Zn2Au2Ca3Sb4 [P-3m1, No. 164]; PET-MAD-S 1.6 (machine-learned potential); lowest q = 0 optical phonon frequency ν_opt (minus sign if imaginary): 27.79 cm⁻¹
Co2V3 [C2/c, No. 15]; r2SCAN+rVV10; volume per atom: 12 Å³/atom
CaPdP [P63/mmc], +2% biaxial strain in the (10-10) plane; r2SCAN meta-GGA; volume per atom: 20 Å³/atom
BiLuBa2O6 [R-3, No. 148]; HSE06 hybrid DFT; volume per atom: 15 Å³/atom
Sn2Ba3O7 [Cmmm, No. 65], biaxial ε_∥ = -2.4%, (100) plane; HSE06 hybrid DFT; calculated lowest direct bandgap: 3.767 eV
ZnP2 [Pna21], at 20 GPa; HSE06 hybrid DFT; volume per atom: 17 Å³/atom; vs measured: ZnP2 (P43212) at ambient pressure: volume 19.82 Å³/atom (diffraction)
In4Ni [Im-3m, No. 229]; TPSS; E_f: 0.0 eV atom⁻¹
NaScS2O8 [C2/m, No. 12]; MACE-MPA-0 (machine-learned potential); volume per atom: 14 Å³/atom
CaCuAs [P-6m2]; PET-OMAD-S (machine-learned potential); lowest q = 0 optical phonon frequency ν_opt (minus sign if imaginary): 102.1 cm⁻¹
GaCeO3 [R-3c, No. 167]; DFT (PBEsol); average DOS within approximately ±0.2 eV of the Fermi level: 1.873 states/eV per atom; spin polarization P close to the Fermi level: 99.99 %; largest on-site spin moment: 0.972 μB
NiCoB2 [Pmc21, No. 26]; DFT-LDA; E_f: -0.4 eV atom⁻¹
A15 SnV3, biaxial ε_∥ = -0.5%, (111) plane; r2SCAN meta-GGA (remark: doubtful: the average over energy may be far from the value at the Fermi level itself, and can even change the other way); average DOS within approximately ±0.2 eV of the Fermi level: 1.419 states/eV per atom
Cs3ErV2O8 [P-3m1]; r2SCAN meta-GGA; E_f: -2.8 eV atom⁻¹
MoTiS2Te2 [P-6m2, No. 187]; vdW-DF-cx; volume per atom: 21 Å³/atom
LaZrAgN [Cmcm], -2% biaxial strain in the (100) plane; r2SCAN meta-GGA; longest Zr bond length in the first coordination shell: 2.285 Å; strain perpendicular to the (100) plane: 1.783 %
AlAgY [P-6m2, No. 187]; PET-OMat-S (machine-learned potential); volume per atom: 22 Å³/atom
Co6MnV [P-6m2, No. 187]; rVV10; E_f: -0.1 eV atom⁻¹
PtCdBa [P4/nmm, No. 129]; OFR2; average DOS within approximately ±0.2 eV of the Fermi level: 0.299 states/eV per atom
HgLi2SiS3Se [Cc, No. 9]; PBEsol+D3(BJ) (remark: doubtful: it includes the strain energy of another functional's geometry); energy difference ΔE with respect to the Cm arrangement having 67% dissimilar-atom pairs: 9.743 meV/atom
ZrNbAl6 [Amm2]; r2SCAN meta-GGA; E_f: -0.4 eV atom⁻¹
MoLi2K2O4 [C2/m, No. 12]; HSE06 hybrid DFT; net spin moment: 0.2 μB/atom
MgCd2ZnS4 [P-42m]; AM05; isotropic shear modulus μ (Hill approximation): 19.91 GPa; VRH-averaged elastic modulus E: 54.05 GPa; elastic constant C11: 79.60 GPa; elastic constant C12: 56.26 GPa; elastic constant C13: 54.92 GPa
Co5Pt2Fe2Mn [P4/mmm, No. 123]; MACE-MPA-0 (machine-learned potential); lowest q = 0 optical phonon frequency ν_opt (minus sign if imaginary): 60.30 cm⁻¹
Sn2CdPb2S5 [R-3m, No. 166]; PET-OMAD-S (machine-learned potential); volume per atom: 24 Å³/atom
AlInCl6 [C2, No. 5], uniaxially strained by +1.5% along [100]; PBEsol+D3(BJ); volume per atom: 23 Å³/atom
IrBiSe [P213], +0.8% uniaxial strain along [111]; SevenNet-l3i5 (machine-learned potential); strain energy: 0.431 meV/atom; longitudinal stress in uniaxial tension (+) or compression (−): 0.800 GPa
Cu2Al5 [R-3m], -0.8% biaxial strain in the (0001) plane; r2SCAN meta-GGA; volume per atom: 14 Å³/atom
Ag2CuAl4 [R3m], -3% biaxial strain in the (0001) plane, other dimensions held; DFT (PBEsol); calculated band gap E_g: 0.0 eV
W2VS5Te [P3m1]; DFT-LDA (remark: doubtful: it includes the strain energy of another functional's geometry); E_f: -0.8 eV atom⁻¹
Cs2O [Pnma, No. 62]; SCAN; calculated band gap E_g: 2.3 eV; vs measured: Cs2O (R-3m): band gap 2.0 eV (n-type)
YTaGe [P4/nmm]; r2SCAN+SOC; calculated band gap E_g: 0.0 eV
Mg5Hg3S7Se [P3m1, No. 156], biaxial ε_∥ = +1%, (0001) plane; DFT (PBEsol); volume per atom: 24 Å³/atom